Al2PSb (space group P3m1, trigonal) ((0001)-plane biaxial strain: +1%) was studied in PET-OMAD-S (machine-learned potential), where its atomic volume equals 24.8 Å3/atom.
AgAlSnTe4 (space group I-4, tetragonal) was studied in LDA, where its atomic volume equals 31.5 Å3/atom.
Within GGA-PBEsol, Sr2MgSe3 (space group Immm, orthorhombic) is found to have an atomic volume of 26.7 Å3/atom.
Cu2CdSiSe4 (space group Pmn21, orthorhombic) (uniaxial [010] strain of +2%) was studied in SevenNet-l3i5 (machine-learned potential), where its atomic volume equals 23.3 Å3/atom.
Sn3Hg2PbS6 (space group P-31m) was studied in HSE, where its atomic volume equals 24.4 Å3/atom.
Pb4SnS3Se2 (space group Imm2, orthorhombic) ((100)-plane biaxial strain: -2%) was studied in SevenNet-l3i5 (machine-learned potential), where its atomic volume equals 27.2 Å3/atom.
Within r²SCAN, TiW2CN2 (space group Cm, monoclinic) is found to have an atomic volume of 10.0 Å3/atom.
Li2BaTiO4 (space group I-42m, tetragonal) was studied in LDA, where its atomic volume equals 12.5 Å3/atom.
K2Na2GeO4 (space group C2/m) was studied in WC, where its atomic volume equals 14.7 Å3/atom.
HfTa2Ge2Si4 (space group C222, orthorhombic) was studied in GGA-PBEsol, where its atomic volume equals 15.2 Å3/atom.
Within PET-OMat-S (machine-learned potential), WTaRuNi (space group Pmmm) is found to have an atomic volume of 14.6 Å3/atom.
RbSbTe2 (space group R-3m, rhombohedral) was studied in PET-OMat-S (machine-learned potential), where its atomic volume equals 38.4 Å3/atom.
In the lab, unstrained ZnSe (F-43m) shows a volume of 22.76 Å³/atom (diffraction). ZnSe (zinc monoselenide) (uniaxial [001] strain of -1.5%) was studied in r²SCAN, where its atomic volume equals 22.6 Å3/atom.
Sr2SSe (space group R3m, rhombohedral) was studied in r²SCAN, where its atomic volume equals 29.4 Å3/atom.
Within WC, Na2CdCl4 (space group Cmmm) is found to have an atomic volume of 25.1 Å3/atom.
Within PET-OMAD-S (machine-learned potential), Pb2SbBr (space group R-3m, rhombohedral) is found to have an atomic volume of 32.4 Å3/atom.
VCrB2 (space group Amm2, orthorhombic) (P = 5 GPa) was studied in GAM, where its atomic volume equals 8.2 Å3/atom.
Within GGA-PBEsol, CN (space group Pnnm, orthorhombic) ((010)-plane biaxial strain: +0.8%) is found to have an atomic volume of 6.2 Å3/atom.
Within GGA-PBEsol, CuSbN2 (space group I-42d) is found to have an atomic volume of 13.2 Å3/atom.
Within GGA-PBEsol, YScO3 (space group R32) is found to have an atomic volume of 12.9 Å3/atom.
InAl3As4 (space group P-43m, cubic) was studied in r2SCAN+D3(BJ), where its atomic volume equals 23.8 Å3/atom.
Within HSE, Ta3Si2 (space group P4/mbm) is found to have an atomic volume of 15.6 Å3/atom.
Within LDA, MgHgZnSe3 (space group P3m1) (-1% biaxial strain in the (11-20) plane) is found to have an atomic volume of 25.0 Å3/atom.
Within r²SCAN, LaZnPO (space group R-3m) (-1.5% uniaxial strain along [11-20]) is found to have an atomic volume of 18.4 Å3/atom.